Computed values

## HgMgTe₁₀ (C2/m, No. 12), at 4 gigapascals
PBEsol results
cell parameter a: 10.56 Å
unit-cell parameter b: 7.602 Å
c-axis length: 8.687 Å
mass per unit volume: 7.385 g/cm3
mean nearest-neighbour distance: 2.814 Å
shortest Mg–neighbor distance in the first coordination shell: 2.879 Å

## MgBaK₂P₂O₈ (P3̄m1, No. 164), -1% equibiaxial strain in (0001)
r2SCAN results
cell parameter a: 5.371 Å
c-axis length: 7.250 Å
mass per unit volume: 3.940 g/cm3
mean nearest-neighbour distance: 1.827 Å
shortest Mg–neighbor distance in the first coordination shell: 2.092 Å
longest Mg–neighbour distance in the first coordination sphere: 2.092 Å

## Ga₄InAlP₄As₂ (Cm, No. 8), -2% equibiaxial strain in (100)
PBEsol results
cell parameter a: 6.889 Å
unit-cell parameter b: 11.62 Å
c-axis length: 6.704 Å
mass per unit volume: 4.550 g/cm3
mean nearest-neighbour distance: 2.360 Å
shortest Al–neighbor distance in the first coordination shell: 2.361 Å

## GaSc₄YN₆ (Cmmm, No. 65), -1.6% equibiaxial strain in (010)
r2SCAN results
cell parameter a: 4.489 Å
unit-cell parameter b: 13.68 Å
c-axis length: 4.485 Å
mass per unit volume: 5.093 g/cm3
mean nearest-neighbour distance: 2.228 Å
shortest Ga–neighbor distance in the first coordination shell: 2.242 Å

## Ta₃CN₂ (C2/m, No. 12), [100] axis strained uniaxially by -0.5%
r2SCAN results
cell parameter a: 10.03 Å
unit-cell parameter b: 4.378 Å
c-axis length: 6.307 Å
mass per unit volume: 14.84 g/cm3
mean nearest-neighbour distance: 2.176 Å
shortest Ta–neighbor distance in the first coordination shell: 2.151 Å

## BiCoCd₂O₆ (Cmc2₁, No. 36)
PBE+U results
cell parameter a: 9.074 Å
unit-cell parameter b: 10.94 Å
c-axis length: 5.463 Å

## Pb₃Se₂Te (I4/mmm, No. 139)
PBEsol results
cell parameter a: 4.408 Å
c-axis length: 18.64 Å
mass per unit volume: 8.321 g/cm3
mean nearest-neighbour distance: 3.051 Å

## LiBS₂ (P3m1, No. 156)
LDA results
cell parameter a: 3.287 Å
c-axis length: 6.127 Å
mass per unit volume: 2.371 g/cm3
mean nearest-neighbour distance: 1.946 Å
shortest B–neighbor distance in the first coordination shell: 1.754 Å
longest B–neighbour distance in the first coordination sphere: 1.754 Å

## AlGaInAs₃ (Imm2, No. 44), [010] axis strained uniaxially by -0.5%
PBE results
cell parameter a: 4.161 Å
unit-cell parameter b: 4.145 Å
c-axis length: 17.72 Å
mass per unit volume: 4.741 g/cm3
mean nearest-neighbour distance: 2.523 Å
shortest In–neighbor distance in the first coordination shell: 2.635 Å

## ZnSn₂MgO₄ (P4/nmm, No. 129), at 4 gigapascals
PBE+D3(BJ) results
cell parameter a: 3.830 Å
c-axis length: 14.76 Å
mass per unit volume: 6.001 g/cm3
mean nearest-neighbour distance: 2.055 Å
shortest O–neighbor distance in the first coordination shell: 1.985 Å
longest O–neighbour distance in the first coordination sphere: 2.236 Å

## Co2OF2 (I4/mmm)
PBE+U results
cell parameter a: 8.213 Å
c-axis length: 5.662 Å

## NiCo₂Li₃O₆ (C2/m, No. 12), -0.8% equibiaxial strain in (001)
PBEsol results
cell parameter a: 12.38 Å
unit-cell parameter b: 2.786 Å
c-axis length: 5.676 Å
mass per unit volume: 5.099 g/cm3
mean nearest-neighbour distance: 1.927 Å
shortest Li–neighbor distance in the first coordination shell: 1.991 Å

## Sn₂AgSb₂ (P3̄m1, No. 164), at 2 gigapascals
PBE results
cell parameter a: 3.298 Å
c-axis length: 26.24 Å
mass per unit volume: 7.908 g/cm3
mean nearest-neighbour distance: 3.140 Å

## ReO3-type WO₃
PBEsol results
cell parameter a: 3.801 Å
mass per unit volume: 7.009 g/cm3
mean nearest-neighbour distance: 1.901 Å
shortest W–neighbor distance in the first coordination shell: 1.901 Å
longest W–neighbour distance in the first coordination sphere: 1.901 Å
observed: a = 3.772 Å (powder); WO3 (P21/c): density 7.16 g/cm³ (specific gravity)

## Sn₅STe₄ (I4/mmm, No. 139), [001] axis strained uniaxially by +1.5%
PBE results
cell parameter a: 4.462 Å
c-axis length: 31.97 Å
mass per unit volume: 5.928 g/cm3
mean nearest-neighbour distance: 3.080 Å
shortest Te–neighbor distance in the first coordination shell: 3.158 Å
longest Te–neighbour distance in the first coordination sphere: 3.444 Å

## BiRbO₃ (Pm3̄m, No. 221)
PBEsol results
cell parameter a: 4.257 Å
mass per unit volume: 7.369 g/cm3
mean nearest-neighbour distance: 2.305 Å

## HfTi₅CN₅ (Cm, No. 8), [100] axis strained uniaxially by +0.5%
PBE results
cell parameter a: 13.44 Å
unit-cell parameter b: 3.049 Å
c-axis length: 6.098 Å
mass per unit volume: 6.829 g/cm3
mean nearest-neighbour distance: 2.115 Å
shortest Hf–neighbor distance in the first coordination shell: 2.195 Å

## SnCuAg (I4mm, No. 107), at 16 gigapascals
r2SCAN results
cell parameter a: 3.367 Å
c-axis length: 8.277 Å
mass per unit volume: 10.27 g/cm3
mean nearest-neighbour distance: 2.680 Å

## Ti₂HfBa₃O₉ (Amm2, No. 38), [001] axis strained uniaxially by -1%
PBE results
cell parameter a: 4.100 Å
unit-cell parameter b: 17.34 Å
c-axis length: 5.739 Å
mass per unit volume: 6.756 g/cm3
mean nearest-neighbour distance: 2.146 Å
shortest Hf–neighbor distance in the first coordination shell: 2.052 Å

## FeMgF₄ (Cmmm, No. 65), [001] axis strained uniaxially by -0.75%
PBEsol results
cell parameter a: 6.706 Å
unit-cell parameter b: 6.862 Å
c-axis length: 3.003 Å
mass per unit volume: 3.752 g/cm3
mean nearest-neighbour distance: 1.997 Å
shortest Fe–neighbor distance in the first coordination shell: 2.045 Å

## HgCdS₂ (P3m1, No. 156), [0001] axis strained uniaxially by +2%
PBEsol results
cell parameter a: 4.124 Å
c-axis length: 6.885 Å
mass per unit volume: 6.176 g/cm3
mean nearest-neighbour distance: 2.541 Å
shortest Hg–neighbor distance in the first coordination shell: 2.551 Å
longest Hg–neighbour distance in the first coordination sphere: 2.558 Å

## ZnHgS₂ (P3m1, No. 156), +3% equibiaxial strain in (112̄0)
r2SCAN results
cell parameter a: 4.036 Å
c-axis length: 34.19 Å
mass per unit volume: 5.862 g/cm3
mean nearest-neighbour distance: 2.439 Å
shortest Hg–neighbor distance in the first coordination shell: 2.547 Å
longest Hg–neighbour distance in the first coordination sphere: 2.581 Å

## CuSnO2, sheet
PBE results
cell parameter a: 3.840 Å
mean nearest-neighbour distance: 2.029 Å
z_max − z_min of the atomic positions: 1.545 Å

## dhcp Al
PBE results
cell parameter a: 2.854 Å
c-axis length: 9.380 Å
mass per unit volume: 2.709 g/cm3
mean nearest-neighbour distance: 2.854 Å
shortest Al–neighbor distance in the first coordination shell: 2.854 Å
longest Al–neighbour distance in the first coordination sphere: 2.866 Å
observed: Al (phase not stated): density 2.7 g/cm³ (4.2 K, 99.7% purity)

## Ti₂ZrHfO₈ (Pm, No. 6)
PBE results
cell parameter a: 5.352 Å
unit-cell parameter b: 3.439 Å
c-axis length: 7.429 Å
mass per unit volume: 6.160 g/cm3
mean nearest-neighbour distance: 1.981 Å
conventional unit cell angle β: 103.3 °

## Al₆NbTa (Cmmm, No. 65), -0.75% equibiaxial strain in (010)
PBEsol results
cell parameter a: 5.370 Å
unit-cell parameter b: 8.559 Å
c-axis length: 5.370 Å
mass per unit volume: 5.863 g/cm3
mean nearest-neighbour distance: 2.684 Å
shortest Al–neighbor distance in the first coordination shell: 2.683 Å

## InGaN2 (P3m1)
PBE results
cell parameter a: 3.398 Å
c-axis length: 5.562 Å
mass per unit volume: 6.346 g/cm3
mean nearest-neighbour distance: 2.017 Å
shortest Ga–neighbor distance in the first coordination shell: 1.946 Å
longest Ga–neighbour distance in the first coordination sphere: 2.051 Å

## ZnCdIn4Se8 (C2), -0.5% uniaxial strain along [001]
r2SCAN results
cell parameter a: 8.243 Å
unit-cell parameter b: 11.72 Å
c-axis length: 8.215 Å
mass per unit volume: 5.311 g/cm3
mean nearest-neighbour distance: 2.562 Å
shortest Se–neighbor distance in the first coordination shell: 2.485 Å

## GaAlIn₂N₄ (P3m1, No. 156), [112̄0] axis strained uniaxially by +1.6%
PBEsol results
cell parameter a: 3.330 Å
c-axis length: 10.91 Å
mass per unit volume: 5.995 g/cm3
mean nearest-neighbour distance: 1.974 Å
shortest Al–neighbor distance in the first coordination shell: 1.868 Å
longest Al–neighbour distance in the first coordination sphere: 2.010 Å

## Rb₅Cl₃Br₂ (Immm, No. 71), +1% equibiaxial strain in (001)
PBEsol results
cell parameter a: 4.741 Å
unit-cell parameter b: 6.737 Å
c-axis length: 23.37 Å
mass per unit volume: 3.086 g/cm3
mean nearest-neighbour distance: 3.296 Å
shortest Rb–neighbor distance in the first coordination shell: 3.265 Å

## PtGd₃Ge₂ (Pnma, No. 62)
PBE+U results
cell parameter a: 11.78 Å
unit-cell parameter b: 4.304 Å
c-axis length: 11.56 Å

## In₃BAs₄ (Pm, No. 6), [010] axis strained uniaxially by +4.5%
PBE results
cell parameter a: 6.762 Å
unit-cell parameter b: 4.283 Å
c-axis length: 7.094 Å
mass per unit volume: 5.294 g/cm3
mean nearest-neighbour distance: 2.403 Å
shortest B–neighbor distance in the first coordination shell: 2.087 Å